First-principles data

HSE06 gives Ca9SiSb2N2 (P-3m1) (wavelength: 589) a refractive index n at 589 nm from the HSE06 band structure of 3.39 and a birefringence Δn (λ = 589 nm, HSE06 bands) of 0.120.
r²SCAN predicts that vanadium cobalt hydride (V7Co5H10) (#123) has a volume per atom of 8 Å^3/atom.
r2SCAN+U predicts that indium aluminum titanium oxide (InAl2TiO6) (#2) (remark: the magnetic order is undecided) has a net magnetic moment μ of 0.1 μB per atom.
r²SCAN predicts that MgZn3S4 (C2) has a volume per atom of 18 Å^3/atom.
r²SCAN gives Ba3NbAs3O (#62) a calculated bandgap energy of 1.3 eV.
r2SCAN+rVV10 gives Y2MnBBi (#3) a formation enthalpy of -0.6 eV/atom.
r²SCAN predicts that Sc4CoRu7Sb4 (P-43m) has a shear modulus G of 105 GPa and a Young modulus of 266 GPa.
r²SCAN gives tetragonal silicon(IV) sulfide a volume per atom of 22 Å^3/atom. In the lab, SiS2 (I-42d) shows a volume of 21.34 Å³/atom (diffraction).